PBEsol run on chromium zirconium sulfide Cr2ZrS4, thin film exposing the (001) face, ca. 11 Å thick, in the ordered crystal's own setting, outermost S sites occupied by Se finished: net spin moment = 0.41 μ_B/atom
r²SCAN run on (010)-oriented orthorhombic intermetallic Pd3NiZn2 surface (Cmmm), film thickness 6.3 Å finished: net spin moment = 0.18 μ_B/atom
PBEsol run on Ta2CrS5Se (Cm), sheet, 1 layer finished: net spin moment = 0.22 μ_B/atom
LDA run on (110)-oriented tetragonal intermetallic Fe5Pt4Pd surface (P4/mmm), film thickness 7.6 Å finished: net spin moment = 1.72 μ_B/atom
optB86b-vdW+U+SOC run on cubic lanthanum chromium fluoride LaCrF6 (Fm-3m) finished: net spin moment = 0.37 μ_B/atom
vdW-DF2 run on (010)-oriented orthorhombic iron cobalt silicide FeCoSi surface (Pnma), film thickness 3.7 Å finished: net spin moment = 1.05 μ_B/atom
r²SCAN run on (11-20)-oriented hexagonal intermetallic Fe2Co surface (P-6m2), film thickness 4.9 Å (remark: doubtful) finished: net spin moment = 2.62 μ_B/atom
r²SCAN+D3(BJ) run on monoclinic vanadium tin sulfide VSnS4 (P2/c), two-dimensional (2D) nanosheet, 1-layer slab finished: net spin moment = 0.17 μ_B/atom
HSE06 run on (100)-oriented tetragonal Cs2MnF2Cl4 surface (I4/mmm), film thickness 10.3 Å finished: net spin moment = 0.33 μ_B/atom
r²SCAN run on VRhAs (Pnma) finished: net spin moment = 0.53 μ_B/atom
PBEsol run on (001)-oriented monoclinic intermetallic Cr2Rh5 surface (C2/c), film thickness 16.9 Å finished: net spin moment = 0.10 μ_B/atom
r²SCAN+D3(BJ)-ATM run on monoclinic hafnium zirconium vanadium sulfide HfZrVS6 (Cm), two-dimensional (2D) nanosheet, 1-layer slab finished: net spin moment = 0.11 μ_B/atom
LDA run on (100)-oriented monoclinic Ni2Ge3O8 surface (C2/m), film thickness 4.7 Å finished: net spin moment = 0.31 μ_B/atom
r²SCAN+rVV10 run on (11-20)-oriented trigonal intermetallic CoNi3Cu2 surface (P3m1), film thickness 4.9 Å finished: net spin moment = 0.70 μ_B/atom
PBEsol run on monoclinic intermetallic CrZn4Ir4 (Cm) finished: net spin moment = 0.12 μ_B/atom
rMS-RPBEl run on lithium ytterbium oxide LiYbO2, thin film exposing the (001) face, thickness ≈ 7 Å, Fe substituted for the outermost Yb (remark: 4f moments left out) finished: net spin moment = 0.83 μ_B/atom
r²SCAN run on (11-20)-oriented rhombohedral intermetallic FePt2Ni2 surface (R3m), film thickness 9.3 Å finished: net spin moment = 1.10 μ_B/atom
HSE06 run on (10-10)-oriented hexagonal intermetallic Co5Al surface (P-62m), film thickness 3.7 Å (remark: doubtful: the cells may be in different spin or electronic states, so their differences needn't come from the stated change) finished: net spin moment = 1.61 μ_B/atom
HISS run on FePd2Ni6 (C2/m), (001) surface, 10.8 Å film (remark: doubtful: the run may have ended in a false, metastable or unconverged electronic or spin state) finished: net spin moment = 1.05 μ_B/atom
r²SCAN+rVV10 run on tetragonal manganese cobalt telluride MnCoTe2 (P-4m2) finished: net spin moment = 1.39 μ_B/atom
PBEsol+SOC run on orthorhombic uranium cobalt germanide UCoGe (Pnma) finished: net spin moment = 0.31 μ_B/atom [experiment: saturation moment per atom 0.02333 μB (orthorhombic TiNiSi-type, 2 K, magnetization)]
rev-vdW-DF2+SOC run on tetragonal PuOI (P4/nmm), two-dimensional (2D) nanosheet, 1-layer slab finished: net spin moment = 1.55 μ_B/atom
HISS run on (10-11)-oriented rhombohedral intermetallic Mn3Ga4 surface (R-3m), film thickness 7.1 Å finished: net spin moment = 1.72 μ_B/atom
r²SCAN run on (010)-oriented orthorhombic intermetallic Co2Pt2Cu surface (Imm2), film thickness 7.2 Å finished: net spin moment = 0.91 μ_B/atom